DFT results

CsLiZrF6 in #149 by DFT (PBEsol) -> elastic stiffness coefficient c13 14.41 GPa, elastic stiffness coefficient c33 34.33 GPa, elastic stiffness coefficient c44 10.36 GPa, Poisson's ratio (Hill) 0.312, polycrystalline longitudinal sound velocity 3.271 km s⁻¹, transverse sound velocity vt of the polycrystalline aggregate 1.710 km s⁻¹
NbMoS2Se2, nanosheet by WC -> near-Fermi-level density of states (DOS, window half-width ≈ 0.4 eV) 0.554 states/eV per atom
powellite (calcium molybdate), (001) face, 11.3 Å film by DFT (PBEsol) -> computed band gap Eg 3.32 eV; vs experiment: bulk CaMoO4 (tetragonal scheelite, I41/a): band gap = 4.5 eV (single crystal, optical absorption)
Sr2AuBi, (110) slab, about 8 Å thick, with As for the outermost Bi by HSE06 hybrid DFT -> conduction band minimum below the vacuum level 2.60 eV
Hf2NbWC4(010) surface in #12, 6.3 Å film by r2SCAN meta-GGA -> average nearest-neighbor distance 2.092 Å, z_max − z_min of the slab's atomic positions 4.747 Å, smallest interatomic separation 2.005 Å
TaPd5Al in #123, neutral vacant palladium site (12-fold site), 28-atom cell by r2SCAN meta-GGA -> mean outward relaxation of the nearest neighbours around the defect -0.045 Å, displacement d_max of the most displaced host atom 0.063 Å
NiTeO4(110) surface in #74, 4.3 Å film by HSE06 hybrid DFT (remark: not the ground state) -> average nearest-neighbor distance 1.882 Å, z_max − z_min of the slab's atomic positions 3.062 Å, smallest interatomic separation 1.830 Å
Fr2Ni3S4(110) surface in #69, 7.6 Å film by HISS -> net spin moment 0.15 μB/atom
Hf2CoSi2 in #12 by EV93 -> near-Fermi-level density of states (DOS, window half-width ≈ 0.2 eV) 0.634 states/eV per atom
A15 trimolybdenum silicide, lead substituting for molybdenum, 1 in 24 by r2SCAN meta-GGA (remark: doubtful: the average over energy may be far from the value at the Fermi level itself, and can even change the other way) -> near-Fermi-level density of states (DOS, window half-width ≈ 0.4 eV) 0.511 states/eV per atom
Rb2Se2O7 in #15, phosphorus substituting for oxygen (site 1 of 4), 1 in 28 by HSE06 hybrid DFT -> lattice parameter a 13.67 Å, cell length b 8.051 Å, lattice parameter c 7.850 Å, mean dopant–neighbour distance over the 2 closest atoms 2.322 Å, relative variation of the volume per atom 2.504 %
CsICl6(11-20) surface in #166, 20.0 Å film by r2SCAN meta-GGA -> VBM depth below vacuum 7.47 eV
AgNiTe2 in #166, neutral vacant tellurium site, 28-atom cell by r2SCAN+rVV10 -> near-Fermi-level density of states (DOS, window half-width ≈ 0.4 eV) 0.516 states/eV per atom
LaCu3P2(100) surface in #12, 19.8 Å film by SOGGA (remark: doubtful: it includes the strain energy of another functional's geometry) -> surface energy σ 1.61 J m⁻²
Ag2Cu7(100) surface in #12, 5.2 Å film by DFT (PBEsol) -> surface energy σ 1.52 J m⁻²
L12 TiCo3 in #221, nickel substituting for cobalt, 1 in 24 by r2SCAN meta-GGA (remark: doubtful: the k-mesh, or the interpolation on it, may be too coarse) -> net μ_spin per cell 22.12 μB